First-principles data

Task: estimate the rigid-ion Morse (force field) result for ordered BaZr0.5Ti0.5O3 in No. 38 (remark: doubtful).
Answer: average volume per atom 13.8 Å³ per atom

Q: What does DFT (PBE) give for the (010) surface of ordered TaAs0.5P0.5 in No. 44 (6.8 Å film) (remark: doubtful: it includes the strain energy of another functional's geometry)?
A: The surface energy σ is 2.52 J/m^2.

Task: estimate the DFT (PBEsol) result for Co2W in No. 227.
Answer: magnetization M 0.11 μB per atom

Task: estimate the DFT (PBE) result for the (101) surface of CuO in P42/mmc (7.7 Å film).
Answer: average nearest-neighbor distance ⟨dNN⟩ 1.880 Å, extent of the slab's atomic coordinates along the surface normal 6.207 Å and separation of the closest pair of atoms 1.843 Å

Q: What does DFT-LDA give for the (110) surface of chalcopyrite cadmium germanium arsenide in No. 122 (16.8 Å film)?
A: The calculated band gap is 0.56 eV.
When bulk CdGeAs2 (I-42d) is measured, the band gap is 0.53 eV.

Task: estimate the PET-OMat-S (machine-learned potential) result for LaMnRuSi2 in No. 119.
Answer: average volume per atom 17.6 Å³ per atom

Task: estimate the DFT (PBEsol) result for a neutral vacant rubidium site (Vac_Rb) in vacancy-ordered double perovskite rubidium hexachloroplatinate (36-atom cell).
Answer: average nearest-neighbor outward relaxation at the defect site 0.043 Å and max. displacement of host atoms 0.049 Å

Q: What does PBE+D3(BJ) give for chromium replacing molybdenum (Cr_Mo) in ordered W0.5Mo0.5S2 in No. 164 (1 in 8) (remark: doubtful)?
A: The a is 3.145 Å, the unit-cell parameter c is 24.20 Å, the average distance from the dopant site to its 6 nearest neighbors is 2.322 Å and the relative change in volume per atom is -0.552 %.

Task: estimate the PET-OMat-S (machine-learned potential) result for ordered Mg0.25Cd0.5Zn0.25Te in No. 82.
Answer: Hill shear modulus 14.78 GPa, Hill-averaged Young's modulus 38.99 GPa, C11 47.76 GPa, C12 29.81 GPa, C13 29.84 GPa and C33 48.03 GPa

Task: estimate the r2SCAN meta-GGA result for ordered Ba0.5Ca0.5SnO3 in No. 225.
Answer: conduction-band effective mass 0.22 mₑ

Task: estimate the PET-OMAD-S (machine-learned potential) result for the (10-10) surface of ordered Cs0.5Rb0.5Cl in No. 164 (16.0 Å film).
Answer: surface energy σ 0.15 J/m^2

Q: What does DFT (PBEsol) give for a neutral oxygen interstitial defect (O_i) in Ni3PtSi4 in No. 38 (32-atom cell)?
A: The electronic DOS in a window of about ±0.4 eV centered on the Fermi energy is 0.280 states/eV per atom.

Q: What does DFT-LDA give for a (111)-oriented slab of CoSi2 (cobalt disilicide) (about 12 Å thick)?
A: The work function φ is 5.19 eV.

Task: estimate the r2SCAN meta-GGA result for a 2D slab of PbSe (lead selenide).
Answer: CBM depth below vacuum 2.96 eV

Task: estimate the r²SCAN+rVV10 result for aluminum replacing lithium (Al_Li) in GaLiMg2 in No. 225 (1 in 8) (remark: doubtful: it includes the strain energy of another functional's geometry).
Answer: energy of substitution 1.00 eV

Task: estimate the DFT-LDA result for Mg3S2Se in No. 164.
Answer: a 3.693 Å and unit-cell parameter c 9.042 Å

Q: What does DFT (PBEsol) give for arsenic replacing sulfur (As_S) in Li3NbS4 in No. 215 (6.25% As)?
A: The cell spin magnetic moment is 0.999 Bohr magnetons and the max. atomic spin moment ms is 0.290 Bohr magnetons.

Q: What does PBE+D3(BJ) give for a sheet of TiSSe in P3m1 (5 layers) (remark: doubtful)?
A: The work function φ is 5.40 eV.

Q: What does HSE06@PBE give for a 2D slab of orthorhombic silicon phosphide in No. 36 (2 layers)?
A: The calculated minimum direct band gap is 2.167 eV.
In experiments on bulk SiP (Cmc21), the band gap is 1.71 eV.

Task: estimate the DFT-LDA result for the (010) surface of Au4MnSc in No. 12 (5.4 Å film).
Answer: work function φ 4.37 eV

Task: estimate the HSE06@PBE result for the (10-10) surface of InGaS3 in R32 (7.4 Å film).
Answer: E_vac − E_VBM 7.01 eV

Q: What does DFT (PBEsol) give for a (100)-oriented slab of HgIn2 (about 9 Å thick, with Au for the outermost Hg) (remark: doubtful)?
A: The electronic DOS in a window of about ±0.2 eV centered on the Fermi energy is 0.481 states/eV per atom.

Q: What does DFT (PBEsol) give for α-quartz SiO2 in P3121?
A: The calculated widest gap in the density of states around EF is 5.696 eV and the calculated energy gap between occupied and unoccupied states is 5.696 eV.
When SiO2 (P3121) is measured, the band gap is 9.0 eV (quartz, approximate).

Task: estimate the PBE+D3(BJ) result for silicon replacing phosphorus (Si_P) in zinc-blende gallium phosphide (1 in 16).
Answer: calculated widest gap in the density of states around EF 1.463 eV and calculated energy gap between occupied and unoccupied states 0.000 eV
Measurements on undoped GaP (F-43m) find a band gap of 2.24 eV (300 K).

Task: estimate the r2SCAN meta-GGA result for Hf substituting for Zr in ZrSi2 in C2/c (1 in 10) (remark: doubtful: it includes the strain energy of another functional's geometry).
Answer: energy of substitution 0.30 eV

Task: estimate the HSEsol result for O8Si3Ti in No. 156.
Answer: calculated band gap 5.99 eV

Task: estimate the DFT (PBEsol) result for a neutral vacant aluminum site (Vac_Al) (site 1 of 2) in defect chalcopyrite cadmium aluminum selenide in No. 82 (35-atom cell, from the pure elements).
Answer: E_form 4.09 eV

Q: What does DFT (PBE) give for manganese replacing ruthenium (Mn_Ru) in PtRu2 in No. 71 (1 in 18)?
A: The electronic DOS in a window of about ±0.4 eV centered on the Fermi energy is 0.963 states/eV per atom, the spin polarisation near the Fermi level is 0.07 %, the cell spin magnetic moment is 1.242 Bohr magnetons and the max. atomic spin moment ms is 2.754 Bohr magnetons.

Q: What does DFT (PBEsol) give for otavite (cadmium carbonate)?
A: The static dielectric constant ε0 is 10.1.

Q: What does HSE06@PBE give for S substituting for F in elpasolite Cs2NaYF6 in Fm-3m (8.33% S)?
A: The calculated widest gap in the density of states around EF is 3.771 eV, the calculated energy gap between occupied and unoccupied states is 1.799 eV, the cell spin magnetic moment is 1 Bohr magnetons and the max. atomic spin moment ms is 0.446 Bohr magnetons.

Task: estimate the DFT (PBE) result for the (11-20) surface of MgSiN2 in R-3m (5.7 Å film).
Answer: CBM depth below vacuum 2.56 eV

Q: What does DFT (PBE) give for the (100) surface of GeNiPdSi in No. 31 (7.0 Å film)?
A: The work function φ is 4.52 eV.